DFT results

When the (10-10) surface of Ta2NbP3 (space group P-62m) (9.9 Å film) is calculated with DFT (PBEsol), the electronic DOS in a window of about ±0.2 eV centered on the Fermi energy is 0.499 states/eV per atom. We ran DFT (PBE) on eta-Sn$_{4}$Au(110) surface (space group Ccce, #68) (t$_{film}$ = 8.7 Å) (remark: doubtful) and found that its electronic DOS in a window of about ±0.2 eV centered on the Fermi energy is 0.478 states/eV per atom. When FeAs$_{4}$ (space group C2/c, #15) is calculated with DFT (PBEsol), the calculated bandgap energy is 0.1 eV. When the (110) surface of NbC (space group F-43m) (3.4 Å film) is calculated with PW91, the electronic DOS in a window of about ±0.2 eV centered on the Fermi energy is 1.013 states/eV per atom. We ran DFT (PBE) on an O$_{\mathrm{P}}$ center in Fe$_{2}$Li$_{2}$PAs (space group P4mm, #99) (substitution level 1/4) and found that its a-axis lattice constant is 3.691 Å, its c-axis lattice parameter is 6.021 Å, its mean dopant-site bond length (CN = 4) is 1.953 Å and its lattice volume change on a per-atom basis is -2.044 %. We ran DFT (PBE) on Pb$_{4}$S$_{3}$Se(11$\bar{2}$0) surface (space group R$\bar{3}$m, #166) (t$_{film}$ = 10.7 Å) and found that its E$_{vac}$ − E$_{VBM}$ is 4.4 eV. We ran DFT-LDA on BiSbSe$_{2}$Te (space group R3m, #160) (remark: doubtful: the gap is so narrow that the bands may be inverted) and found that its hole effective mass m$_{h}$* harmonically averaged over directions is 0.111 m0. When MoSeTe (space group P6$_{3}$mc, #186) is calculated with rVV10, the E$_{form}$ is -0.4 eV/atom. Experiment gives CaWO4 (I41/a) a formation enthalpy of -1645 kJ/mol (298 K, Barin's thermochemical tables). We ran DFT-LDA on CaWO4 (space group I41/a) and found that its E$_{form}$ is -3.0 eV/atom. When a neutral In$_{\mathrm{i}}$ center in InAgS$_{2}$ (space group Fdd2, #43) (in-plane strain: -1% biaxial, plane: (110), cell size: 32 atoms, μ$_{i}$ = μ$_{i}$(pure element)) is calculated with r2SCAN meta-GGA (remark: doubtful: it includes the strain energy of another functional's geometry), the formation energy is 2.7 eV. When HfZrTi2O8 (space group C2) is calculated with DFT (PBE) (remark: doubtful: it includes the strain energy of another functional's geometry), the energy relative to the composition-weighted average of HfTiO$_{4}$ and ZrTiO$_{4}$ in their C2 forms is 0.400 meV/atom. We ran DFT (PBE) on L12-ordered PtFe$_{3}$(111) surface (t$_{film}$ = 8.6 Å) and found that its WF is 4.8 eV.